Calculated properties

r²SCAN+D3(BJ) run on monoclinic HfZrS₃Se in Pm, no. 6, ε = +2% along [001], all other strain components zero finished: calculated smallest direct gap = 1.277 eV
MN12-SX run on Ru2Ge3 in P-4c2, at 12 GPa finished: calculated smallest direct gap = 1.276 eV [lab value: Ru2Ge3 (tetragonal (high-temperature), P-4c2) at ambient pressure: band gap = 0.34 eV (high-temperature phase, from resistivity, resistivity vs temperature)]
DFT (LDA) run on monoclinic rhodium aluminum iodide (RhAlI₆) in C2, no. 5 finished: calculated smallest direct gap = 1.294 eV
HSE06+D3(BJ) run on Sc2Si4O11 in P-1 finished: calculated smallest direct gap = 6.148 eV, shear modulus (Hill average) = 31.11 GPa, Young's modulus (Hill average) = 81.10 GPa, Poisson's ratio (Hill average) = 0.303
hybrid DFT (HSE06) run on Al5As4Sb in I-4m2 finished: calculated smallest direct gap = 1.841 eV
DFT-PBEsol run on tetragonal MgAl₂GeN₄ in I4̄2m, no. 121, +3% biaxial strain in (100), no Poisson relaxation finished: calculated smallest direct gap = 2.732 eV
DFT (LDA) run on Cs2SiP2 in Ibam, on the lattice of Cs2GeP2 finished: calculated smallest direct gap = 1.612 eV
SG4 run on triclinic SbPO₂F₆ in P1̄, no. 2 finished: calculated smallest direct gap = 4.815 eV
WC run on rhombohedral ordered In₀.₅Al₀.₅N in R3̄m, no. 166, +3.6% biaxial strain in (0001), no Poisson relaxation finished: calculated smallest direct gap = 1.617 eV [lab value: In0.5Al0.5N (alloy, wurtzite, P63mc): optical gap = 2.56 eV (film, sputtered on sapphire, degenerate n-type 10^20-10^21 cm-3, Burstein-Moss shifted)]
DD-r²SCANH+SOC run on zincblende GaN finished: calculated smallest direct gap = 3.469 eV [lab value: band gap = 3.3 eV (zincblende, 0 K, direct)]
DD-r²SCANH run on monoclinic strontium zinc fluoride (SrZn₂F₆) in C2/m, no. 12, biaxially strained by +2.4% in the (001) plane finished: calculated smallest direct gap = 10.90 eV
DD-r²SCANH run on orthorhombic zinc platinum oxide (Zn₂PtO₄) in Cmmm, no. 65 finished: calculated smallest direct gap = 3.823 eV
DFT (LDA) run on rhombohedral ordered Ge₀.₅Si₀.₅C in R3m, no. 160, under +2.4% shear between [11̄00] and [0001] finished: calculated smallest direct gap = 1.794 eV
r²SCAN+D3(BJ) run on C-type Lu₂Si₂O₇ finished: calculated smallest direct gap = 5.333 eV [lab value: optical gap = 7.15 eV (10 K, exciton peak in synchrotron VUV luminescence excitation)]
hybrid DFT (HSE06) run on monoclinic Au₂InAlS₂Se₂ in C2, no. 5, biaxially strained by -1% in the (010) plane finished: calculated smallest direct gap = 2.785 eV
evGW@r²SCAN run on CrVO4-type AlPO₄ finished: calculated smallest direct gap = 9.392 eV
DFT (r2SCAN) run on monoclinic Mg₃ZnSi₂O₈ in Cm, no. 8, ε = +3% along [001], all other strain components zero finished: calculated smallest direct gap = 4.272 eV
mBEEF run on Cs2PtH6 in Fm-3m finished: calculated smallest direct gap = 4.407 eV
DFT (LDA) run on cubic intermetallic TiRuAl₂ in F4̄3m, no. 216, biaxially strained by +2.4% in the (001) plane finished: calculated smallest direct gap = 0.583 eV
DFT-PBEsol run on orthorhombic hafnium vanadium iridium oxide (Hf₂VIrO₈) in Cmm2, no. 35 (remark: doubtful: the gap is so narrow that the bands may be crossed or inverted) finished: calculated smallest direct gap = 0.141 eV
hybrid DFT (HSE06) run on AlBAs2 in P-4m2, +1.5% biaxial strain in the (001) plane, other dimensions held finished: calculated smallest direct gap = 1.219 eV, energy relative to the unstrained cell = 5.584 meV/atom, mean in-plane stress, positive in tension = 3.221 GPa
HSE12s run on hexagonal Ca₂Zn₂Sb₂O in P6₃/mmc, no. 194 finished: calculated smallest direct gap = 1.882 eV
hybrid DFT (HSE06) run on trigonal magnesium cadmium zinc selenide (MgCd₃Zn₂Se₆) in P3m1, no. 156 finished: calculated smallest direct gap = 1.856 eV, hole mass (harmonic mean over directions) = 0.408 m_e
HSE06+D3 run on orthorhombic H₅NCl₂ in Imm2, no. 44 finished: calculated smallest direct gap = 6.832 eV
hybrid DFT (HSE06) run on orthorhombic Sr₃SSe₂ in Immm, no. 71 finished: calculated smallest direct gap = 3.628 eV
DD-r²SCANH run on tetragonal AlBN₂ in P4̄m2, no. 115, biaxially strained by -0.75% in the (110) plane finished: calculated smallest direct gap = 5.120 eV
hybrid DFT (HSE06) run on tetragonal sodium silver aluminum sulfide (NaAgAl₂S₄) in I4̄, no. 82, biaxially strained by -1% in the (001) plane finished: calculated smallest direct gap = 3.857 eV, energy relative to the unstrained cell = 0.664 meV/atom, mean in-plane stress, positive in tension = -0.485 GPa
DFT-PBEsol run on rhombohedral strontium thorium bromide (SrThBr₆) in R3̄, no. 148 finished: calculated smallest direct gap = 4.058 eV
mBEEF run on stannite Cu₂CdSiTe₄, biaxially strained by +1% in the (110) plane finished: calculated smallest direct gap = 0.679 eV
QSGW run on SiSe2 in Ibam, at 2 GPa finished: calculated smallest direct gap = 3.742 eV
hybrid DFT (HSE06) run on Ge5Si3 in Pm finished: calculated smallest direct gap = 0.848 eV
OFR2 run on SrO2 in Cmcm finished: calculated smallest direct gap = 2.816 eV